a learned potential, on a structure that the potential relaxed and DFT didn't predicts that Li2O (space group P2_1/m) has a MLIP-relaxed volume (no DFT relaxation) of 7.89 Å³/atom, a ΔE_f with both energy and relaxation from an ML potential instead of DFT of -2.017 eV/atom and a machine-learned force field energy above the hull of competing phases (MLFF-optimised geometry, not optimised by DFT) of 74 meV atom⁻¹. When Li2O (Fm-3m) is measured, the volume is 8.18 Å³/atom (diffraction). When Li2O (anti-CaF2 type, Fm-3m) is measured, the formation enthalpy is -599.1 kJ/mol.
r²SCAN+rVV10 predicts that Tl5YS4 (space group P2/m) has a volumetric mass density of 7.35 g/cm3 and a cohesive energy E_c of 3.75 eV/atom.
DFT-r2SCAN predicts that EuRhIn (space group Pnma) has a B_0 of 78 GPa.
DFT-PBE predicts that Li2Ni3S4 (space group Fmmm) has an enthalpy of formation of -0.62 eV/atom.
DFT-HSE06 predicts that HfNBr (space group Pmmn) has a calculated energy band gap of 3.24 eV.
DFT-PBE predicts that double perovskite Sr2NiWO6 (space group I4/m) has a largest site-resolved magnetic moment of 1.55 μB, a μ_0M of 0.00 T and a FM stabilisation energy against the most favourable competing order of -46 meV per magnetic atom. In experiments on it, the ordered moment is 1.9 μB (tetragonal B-site ordered double perovskite, for Ni, 1.5 K, neutron powder diffraction).
r²SCAN with spin-orbit coupling predicts that BiTeF (space group P6_3mc) has an E_g (r2SCAN+SOC) of 0.51 eV.
DFT-HSE06 gives double perovskite Ba2InTaO6 a calculated minimum direct energy gap of 5.97 eV, a volumetric mass density of 7.77 g/cm3 and an energy above the convex hull of competing phases of -69 meV atom⁻¹.
DFT-r2SCAN gives KMn2HS2 (space group P4/mmm) a transport spin polarization for the optimal current direction of 0.0 %, a maximum altermagnetic spin splitting of 0.00 eV, an average altermagnetic (AM) splitting of opposite-spin bands of 0.000 eV and a stabilization energy of the best altermagnetic state over the best non-altermagnetic state of -0.4 meV per magnetic atom.
DFT-r2SCAN gives Rb2OsNbO6 (space group Fm-3m) a volumetric mass density of 7.20 g/cm3, a cohesive energy E_c of 5.34 eV/atom and a D(E_F) of 0.10 per eV per atom.
DD-r²SCANH with spin-orbit coupling gives NaLaHgF6 (space group P3) a calculated energy band gap of 7.68 eV.
DFT-r2SCAN predicts that LaPdSn (space group Imm2) has a mean atomic volume of 24.8 Å³/atom.
DFT-PBE gives ScCoB2 (space group Pnma) a magnetic moment per atom of 0.00 Bohr magnetons per atom.
DFT-r2SCAN predicts that V2SiB2 (space group P-6m2) has a mean atomic volume of 10.1 Å³/atom.
r²SCAN0 predicts that MgSiF6 (space group R-3) has a calculated minimum direct energy gap of 11.90 eV, a volumetric mass density of 3.10 g/cm3 and an energy above the convex hull of competing phases of -72 meV atom⁻¹.
r²SCANh predicts that CsMg2Se2Br (space group Pmc2_1) has a mean atomic volume of 31.6 Å³/atom.